DFT results

With HSE06, we obtain for triclinic ordered K0.5Na0.5Sn0.5Si1.5As3 (P-1, no. 2) a theoretical minimum direct band gap of 1.39 eV.

With HSE06, we obtain for monoclinic ZnAs (zinc monoarsenide) (P21/c, no. 14) a theoretical minimum direct band gap of 0.90 eV, a ρ of 5.60 g/cc and a formation energy with respect to competing phases of 28 meV atom⁻¹.

With HSEsol, we obtain for orthorhombic InS (Pnnm) a theoretical minimum direct band gap of 2.48 eV, a theoretical electronic band gap E_g with SOC included of 2.04 eV, a ρ of 5.18 g/cc and a formation energy with respect to competing phases of -42 meV atom⁻¹. In the lab, it shows a smallest direct gap of 2.58 eV (orthorhombic, single crystal, 10 K, optical absorption), a band gap of 2.07 eV (β, orthorhombic, indirect) and a density of 5.18 g/cm³.

Calculations on tetragonal K2C2 (potassium carbide) (I41/acd, no. 142) with HSE06 yield a theoretical minimum direct band gap of 4.55 eV and a ρ of 1.61 g/cc. Measurements on it find a density of 1.62 g/cm³ (X-ray).

Calculations on Ga3N2O2F11 (C2/m) with HSE06 yield a theoretical minimum direct band gap of 4.68 eV.

Calculations on AlNOF4 (Pc) with HSE06 yield a theoretical minimum direct band gap of 4.60 eV.

Calculations on trigonal YHfONS (P3m1, no. 156) with HSE06 yield a theoretical minimum direct band gap of 3.65 eV and a theoretical electronic band gap E_g with SOC included of 2.75 eV.

Calculations on rhombohedral La3Cu3BiSb3 (R3c, no. 161) with HSE06 yield a theoretical minimum direct band gap of 0.52 eV.

Calculations on triclinic RbAsP2O7 (P-1, no. 2) with HSE06 yield a theoretical minimum direct band gap of 6.50 eV and a theoretical electronic band gap E_g with SOC included of 6.50 eV.

Calculations on MgAuInS3 (R3m) with HSEsol yield a theoretical minimum direct band gap of 2.64 eV, a theoretical electronic band gap E_g with SOC included of 2.50 eV, a ρ of 5.19 g/cc and a formation energy with respect to competing phases of 29 meV atom⁻¹.

With HSE06, we obtain for tetragonal ordered Mg0.25Zn0.75S (I-42m, no. 121) a theoretical minimum direct band gap of 3.67 eV. Measurements on Mg0.25Zn0.75S (alloy, P63mc) find a band gap of 3.95 eV (film, 300 K, optical transmission).

With r²SCAN+rVV10, we obtain for cubic BeSn3RuF4 (P-43m, no. 215) a theoretical minimum direct band gap of 1.45 eV.

Calculations on Cs3TlSiTe4 (P-43n) with HSE06 yield a theoretical minimum direct band gap of 2.16 eV.

Calculations on cubic InTaF6 (Fm-3m, no. 225) with HSE06 yield a theoretical minimum direct band gap of 4.69 eV and a theoretical electronic band gap E_g with SOC included of 4.58 eV.

Calculations on triclinic Mg2AsI5Br2 (P-1, no. 2) with HSE06 yield a theoretical minimum direct band gap of 3.26 eV and a ρ of 3.94 g/cc.

Calculations on triclinic KMo2O4 (P-1, no. 2) with HSE06 yield a theoretical minimum direct band gap of 1.45 eV, a ρ of 5.06 g/cc and a formation energy with respect to competing phases of 23 meV atom⁻¹.

Calculations on triclinic Cs4TiO4 (cesium orthotitanate) (P-1, no. 2) with HSE06 yield a theoretical minimum direct band gap of 3.95 eV and a theoretical electronic band gap E_g with SOC included of 3.85 eV.

Calculations on rhombohedral CdTe (cadmium telluride) (R3m, no. 160) with HSE06+D3 yield a theoretical minimum direct band gap of 1.70 eV, a ρ of 5.95 g/cc and a formation energy with respect to competing phases of -247 meV atom⁻¹. Experiment gives CdTe (F-43m) a density of 5.9 g/cm³ (298 K). Experiment gives CdTe (zinc blende, F-43m) a band gap of 1.47 eV (298 K).

With HSE06, we obtain for NaCaSnBrCl4 (P21/c) a theoretical minimum direct band gap of 4.24 eV and a theoretical electronic band gap E_g with SOC included of 4.08 eV.

With r²SCAN+U, we obtain for monoclinic CuGeO3 (copper germanate) (P21/c, no. 14) a theoretical minimum direct band gap of 2.00 eV and a theoretical electronic band gap E_g with SOC included of 1.92 eV. Measurements on CuGeO3 (dehydrated dioptase type, R-3) find a band gap of 3.47 eV (powder, 300 K, UV-VIS reflectance). Measurements on CuGeO3 (Pmma) find an optical gap of 3.5 eV (roughly, at an unstated temperature, from the absorption edge).

Calculations on Ba2CaSb2 (I-42d) (no spin) with r²SCAN+rVV10 yield a theoretical minimum direct band gap of 0.23 eV.

With HSE06, we obtain for CsNiF3 (Pm-3m) a theoretical minimum direct band gap of 6.04 eV, a ρ of 5.56 g/cc and a formation energy with respect to competing phases of 73 meV atom⁻¹.

Calculations on rhombohedral La3BiO2Se (R3m, no. 160) with HSE06 yield a theoretical minimum direct band gap of 0.91 eV and a theoretical electronic band gap E_g with SOC included of 0.00 eV.

Calculations on BeSiP2 (I-42d) with HSE06 yield a theoretical minimum direct band gap of 1.87 eV.

With HSE06, we obtain for Sb3O3(BO3) (P21) a theoretical minimum direct band gap of 3.84 eV.

Calculations on CuIn5S8 thiospinel with HSE06 yield a theoretical minimum direct band gap of 1.16 eV. Measurements on CuIn5S8 (alloy, Fd-3m) find a smallest direct gap of 1.62 eV (300 K, photoresponse edge of a surface barrier).

With HSE06, we obtain for orthorhombic SrGe2O5 (Cmce, no. 64) a theoretical minimum direct band gap of 4.12 eV.

With r²SCAN+rVV10, we obtain for trigonal ordered ZnTe0.8Se0.2 (P3m1, no. 156) a theoretical minimum direct band gap of 1.03 eV.

Calculations on trigonal NaGa3SnP4 (P3m1, no. 156) with HSE06 yield a theoretical minimum direct band gap of 1.78 eV.

Calculations on triclinic Nd2Zr3O9 (P-1, no. 2) with HSE06 (remark: 4f levels left out) yield a theoretical minimum direct band gap of 5.55 eV and a theoretical electronic band gap E_g with SOC included of 5.42 eV.

Calculations on cubic ThCoSb (F-43m, no. 216) with HSE06 yield a theoretical minimum direct band gap of 1.79 eV.

Calculations on orthorhombic Rb4CuCdSnAs (Pmma, no. 51) with HSE06 yield a theoretical minimum direct band gap of 0.75 eV and a theoretical electronic band gap E_g with SOC included of 0.76 eV.